{"formula": "PtSb2", "sg": "P-3m1, trigonal", "xc": "WC", "remark": "doubtful: it includes the strain energy of another functional's geometry", "heat of formation [eV/atom]": -0.3, "experiment": "PtSb2 (Pa-3): formation enthalpy -161 kJ/mol (at 298 K, by direct synthesis calorimetry)"}
{"formula": "LiFeHf2O6", "sg": "R3, rhombohedral", "xc": "GGA-PBE", "maximum atom-resolved spin moment [μ_B]": 3.785}
{"formula": "Na4Au2SbAs", "sg": "Amm2, orthorhombic", "xc": "HSE06@PBE", "calculated band-gap energy [eV]": 0.8}
{"formula": "ScTaB4", "sg": "Pmmm, orthorhombic", "xc": "r2SCAN meta-GGA", "electronic density of states near the Fermi level (within about 0.2 eV) [states/eV per atom]": 0.110}
{"formula": "In", "sg": "Im-3m, cubic", "xc": "PBEsol+SOC", "electronic density of states near the Fermi level (within about 0.2 eV) [states/eV per atom]": 0.456, "⟨vF⟩ [10⁵ m/s]": 15.03}
{"formula": "Li4VO4", "sg": "Cmcm, orthorhombic", "xc": "PBE+U", "maximum atom-resolved spin moment [μ_B]": 0.970}
{"formula": "ZnB4Ge", "sg": "Pmmm, orthorhombic", "xc": "r2SCAN meta-GGA", "mean atomic volume [Å³ per atom]": 10}
{"formula": "Ru2Co4NiPt", "sg": "P2/m, monoclinic", "case": "+1.5% biaxial strain in the (010) plane", "xc": "GGA-PBE", "electronic density of states near the Fermi level (within about 0.2 eV) [states/eV per atom]": 1.455, "spin polarization near the Fermi level [%]": -25.56, "maximum atom-resolved spin moment [μ_B]": 1.863, "strain energy per atom [meV/atom]": 5.896, "average of the two in-plane principal stresses (tension taken as positive) [GPa]": 5.307}
{"formula": "Ba2ZrTiO6", "sg": "Fm-3m", "xc": "AM05", "electron band mass [m0]": 0.58}
{"formula": "ordered Sc0.8Al0.2N", "sg": "I4/m, tetragonal", "xc": "GGA-PBEsol", "calculated band-gap energy [eV]": 0.2}
{"formula": "ordered Hf0.75Zr0.25N", "sg": "I4/mmm, tetragonal", "case": "+2.4% biaxial strain in the (110) plane", "xc": "GGA-PBE", "ε⊥ (normal to the (110) plane) [%]": -1.610}
{"formula": "La2RuAlO6", "sg": "P4/mmm, tetragonal", "xc": "PET-OMat-S (machine-learned potential)", "compression modulus [GPa]": 186}
{"formula": "ordered W0.375Mo0.625N", "sg": "Pmm2, orthorhombic", "case": "Pmm2 order with 56% unlike pairs", "xc": "PET-OMat-S (machine-learned potential)", "Debye temperature from elastic constants [K]": 638.5}
{"formula": "GaAlNP", "sg": "P3m1, trigonal", "case": "+1.6% biaxial strain in the (0001) plane", "xc": "SevenNet-l3i5 (machine-learned potential)", "mean atomic volume [Å³ per atom]": 16}
{"formula": "GeSiO4", "sg": "Cmmm", "case": "+1.5% biaxial strain in the (001) plane", "xc": "rigid-ion Morse (force field)", "frequency of the lowest Γ-point optical mode (negative values denote imaginary frequencies) [cm-1]": 207.8}
{"formula": "RuPtNi6", "sg": "Pmm2, orthorhombic", "xc": "DFT-LDA", "remark": "doubtful: it includes the strain energy of another functional's geometry", "heat of formation [eV/atom]": 0.1}
{"formula": "GeSi2N4", "sg": "Pm", "case": "at 4.5 GPa", "xc": "GFN1-xTB (tight binding)", "calculated band-gap energy [eV]": 4.0}
{"formula": "Ba2Hf7Se16", "sg": "R-3, rhombohedral", "xc": "SevenNet-l3i5+D3(BJ) (machine-learned potential)", "c44 [GPa]": 24.57, "ν (Hill average)": 0.323, "longitudinal wave velocity of the polycrystalline aggregate [km s⁻¹]": 3.612, "polycrystalline shear wave velocity [km s⁻¹]": 1.848, "Debye temperature from elastic constants [K]": 209.4}
{"formula": "WMoS4", "case": "sheet", "xc": "HSEsol", "remark": "doubtful: the step to a band edge, which was taken from another method's bands, may not hold here", "calculated minimum direct band gap [eV]": 0.325}
{"formula": "Hf2ZrNbO8", "sg": "P-42m, tetragonal", "xc": "AM05", "remark": "doubtful: it includes the strain energy of another functional's geometry", "heat of formation [eV/atom]": -3.2}
{"formula": "GaScN2", "sg": "P3m1", "case": "on the lattice of GaAlN2", "xc": "mBJ", "calculated minimum direct band gap [eV]": 4.411}
{"formula": "Ga6P5As", "sg": "Cm, monoclinic", "xc": "WC", "remark": "doubtful", "electron band mass [m0]": 0.23}
{"formula": "ordered W0.5Mo0.5Te2", "case": "nanosheet, -1% biaxial strain in its plane", "xc": "PBE0@PBE", "calculated minimum direct band gap [eV]": 2.415}
{"formula": "Mg2PCl", "sg": "R3m, rhombohedral", "xc": "GGA-PBE", "mean atomic volume [Å³ per atom]": 26}